* Ba6RhN (C2/m, #12): r2SCAN+rVV10 mean atomic volume 43.6 Å3/atom
* Ba6Bi3O2 (I4/mmm, #139): r2SCAN+rVV10 mean atomic volume 36.3 Å3/atom
* Zr5Pt1.5Sb1.5 (P63/mcm, #193), random-alloy phase: DFT-r2SCAN mean atomic volume 21.3 Å3/atom
* Ca0.5Sr0.5Ni4O8 (R-3m), random alloy: r2SCAN+U mean atomic volume 12.3 Å3/atom
* Mo0.75Hf0.25Se2 (R3m), random alloy: r2SCAN+rVV10 mean atomic volume 21.5 Å3/atom
* (Mo0.25Ni0.75)2B (I4/mcm, #140), random-alloy phase: DFT-r2SCAN mean atomic volume 9.6 Å3/atom
* Tl3Ni2F7 (Cmmm): r2SCAN+U+rVV10 mean atomic volume 14.9 Å3/atom
* Hf(Se0.926O0.074)2 (P-3m1, #164), random-alloy phase: r2SCAN+rVV10 (remark: The cell didn't keep the structure that is given, since its atoms moved up to 0.9 Å from their sites, so its values are those of a distorted form) mean atomic volume 24.8 Å3/atom
* Co21GaHfB6 (Fm-3m), random alloy: DFT-r2SCAN mean atomic volume 9.9 Å3/atom
* CuTe2Cl (P21/c, #14): r2SCAN+rVV10 mean atomic volume 27.2 Å3/atom; vs measured: volume = 27.39 Å³/atom (diffraction)
* C22H24La2O16 (P-1, #2): r2SCAN+rVV10 mean atomic volume 10.3 Å3/atom
* SiGe (Ge content 75.5%) (Fd-3m, #227), random-alloy phase: DFT-r2SCAN mean atomic volume 22.1 Å3/atom
* SnS1.259Te0.741 (P-3m1), random alloy: r2SCAN+rVV10 mean atomic volume 27.2 Å3/atom
* Nb0.25Ta0.75Al3 (I4/mmm, #139), random-alloy phase: DFT-r2SCAN mean atomic volume 15.7 Å3/atom
* Ca3Ge0.476Pb0.524O (Pm-3m), random alloy: DFT-r2SCAN mean atomic volume 21.8 Å3/atom
* Mo0.5Nb0.5Se2 (P63/mmc, #194), random-alloy phase: r2SCAN+rVV10 mean atomic volume 21.5 Å3/atom
* α-phosphorus(V) nitride (C2/c, #15): DFT-r2SCAN mean atomic volume 12.3 Å3/atom; vs measured: P3N5 (Imm2): volume = 9.25 Å³/atom (diffraction)
* InAlN (In content 50%) (P63mc, #186), random-alloy phase: DFT-r2SCAN mean atomic volume 12.8 Å3/atom
* Sr4Ir (Cmce, #64): r2SCAN+rVV10 mean atomic volume 44.0 Å3/atom
* CuAu-I Ga0.5Al0.5As: DFT-r2SCAN mean atomic volume 22.8 Å3/atom
* PrAsSe (P4/nmm, #129): DFT-r2SCAN mean atomic volume 24.7 Å3/atom
* stage-1 EuC6: DFT-r2SCAN mean atomic volume 11.0 Å3/atom
* Ge0.622Mg0.378Te (R3m, #160), random-alloy phase: r2SCAN+rVV10 mean atomic volume 26.6 Å3/atom
* FeAl0.733Si0.267 (P4/mmm, #123), random-alloy phase: DFT-r2SCAN mean atomic volume 11.6 Å3/atom